When V$_6$GaSi (Pm$\bar{3}$) is calculated with SCAN (remark: doubtful), the density of states within about 0.4 eV of the Fermi level is 1.215 states/eV per atom.
When B$_2$NP (R3m) is calculated with GGA-PBEsol, the lattice constant a is 2.893 Å, the lattice constant c is 14.42 Å, the density is 3.174 g/cm³, the mean distance to the nearest neighbour is 1.683 Å and the shortest distance between two atoms is 1.573 Å.
When a mercury-for-indium substitution (HgIn) (next to 3 Ag, 4 Au and 5 Pd) in Pd$_4$Au$_3$Ag$_2$In$_3$ (Imm2) (dopant: Hg, 16.7%) is calculated with r²SCAN, the lattice constant a is 4.130 Å, the lattice constant b is 12.48 Å, the lattice constant c is 8.003 Å, the mean distance from the doped site to its 12 nearest neighbours is 2.911 Å and the change in volume per atom is 0.025 %.
When Au$_2$PdBi (P4/mmm) is calculated with GGA-PBEsol, the lattice constant a is 4.085 Å, the lattice constant c is 4.511 Å, the density is 15.65 g/cm³, the mean distance to the nearest neighbour is 2.888 Å and the mean distance from Bi to its 12 nearest neighbours is 2.991 Å.
We ran GGA-PBEsol on ZrMoN$_2$ (P$\bar{6}$m2) and found that its density of states within about 0.4 eV of the Fermi level is 0.411 states/eV per atom.
We ran r²SCAN+D3(BJ) on a sheet of Ga2TeSe (P63mc) (2 layers) and found that its hole mass (harmonic mean over directions) is 2.029 m_e.
When the (11$\bar{2}$0) surface plane of Ga$_2$PAs (P3m1) (7.8-Å-thick slab) is calculated with LDA, the electron affinity is 4.1 eV.
When Au3AgIn (P3m1) is calculated with PET-OMat-S (machine-learned potential), the lowest optical phonon at the zone centre (negative if imaginary) is 45.68 cm⁻¹.
When FeCoB (Ima2) is calculated with PET-OMat-S (machine-learned potential), the shear modulus (Hill average) is 122.2 GPa, the Young's modulus (Hill average) is 313.8 GPa, the Poisson's ratio (Hill average) is 0.284, the longitudinal speed of sound in a polycrystal is 7.195 km/s, the transverse speed of sound in a polycrystal is 3.949 km/s and the elastic Debye temperature is 633.1 K.
When the (010) surface plane of LaAu (Cmcm) (17.0-Å-thick slab) is calculated with r²SCAN (remark: doubtful: it includes the strain energy of another functional's geometry), the surface energy is 0.8 J/m2.
We ran PBE+D3(BJ) on a two-dimensional structure of In₄TeSeS₂ (No. 8) (layer count 1) and found that its calculated smallest direct gap is 1.374 eV.
We ran GGA-PBEsol on CrB-type CaSi (Cmcm) and found that its density of states within about 0.2 eV of the Fermi level is 0.463 states/eV per atom.
When the (010) surface plane of TiTaAl$_4$ (Amm2) (3.9-Å-thick slab) is calculated with optB88-vdW (remark: doubtful: it includes the strain energy of another functional's geometry), the surface energy is 1.9 J/m2.
When the neutral vacancy (VFe) in iron (Fe) (I4/mmm) (32-atom host supercell, chemical potentials taken from the elemental phases) is calculated with MEAM (force field), the formation energy is 1.9 eV. Measurements on Fe (α, Im-3m) find a vacancy formation energy of 1.6 eV (paramagnetic).
We ran GGA-PBEsol on Ti$_4$CN (I$\bar{4}$m2) and found that its density of states within about 0.2 eV of the Fermi level is 0.523 states/eV per atom.
When the (11$\bar{2}$0) surface plane of In$_2$GaAs$_3$ (P3m1) (4.2-Å-thick slab) is calculated with HSEsol, the calculated smallest direct gap is 2.358 eV.
When a neutral vacant aluminum site (VAl) in B2 ruthenium aluminide (supercell size: 32 atoms) is calculated with r²SCAN, the density of states within about 0.4 eV of the Fermi level is 0.807 states/eV per atom.
We ran r²SCAN on a neutral native oxygen interstitial (O$_{\mathrm{i}}$) in paratellurite (tellurium dioxide) (oxygen-rich, 24 atoms/cell) (remark: doubtful: it includes the strain energy of another functional's geometry) and found that its formation energy is 1.0 eV.
When a titanium-for-indium substitution (TiIn) in NaInSe$_2$ (R$\bar{3}$m) (dopant: Ti, 14.3%) is calculated with GGA-PBEsol, the lattice constant a is 3.957 Å, the lattice constant c is 20.78 Å, the mean distance from the doped site to its 6 nearest neighbours is 2.621 Å and the change in volume per atom is -1.370 %.
We ran PET-OMat-S (machine-learned potential) on FeNiAs$_4$ (R$\bar{3}$m) and found that its formation energy is -0.1 eV/atom.
We ran MACE-MPA-0+D3(BJ) (machine-learned potential) on C (Fd-3m) and found that its volume is 6 Å³/atom. Experimentally, C (Fd-3m) has a volume of 5.67 Å³/atom (313 K, diffraction).
We ran GGA-PBE on a neutral vacant bromine site (VBr) (4-fold site) in Sc$_2$PBr$_3$ (P4/mmm) (supercell size: 24 atoms) and found that its mean outward shift of the defect site's first shell of neighbours is -0.003 Å and its largest shift of a host atom is 0.051 Å.
We ran GGA-PBEsol on the (11$\bar{2}$0) surface plane of TiNbCN (R3m) (6.1-Å-thick slab) and found that its work function is 3.8 eV.
When HfZrC$_2$ (R$\bar{3}$m) is calculated with r²SCAN, the lattice constant a is 3.307 Å and the lattice constant c is 16.19 Å.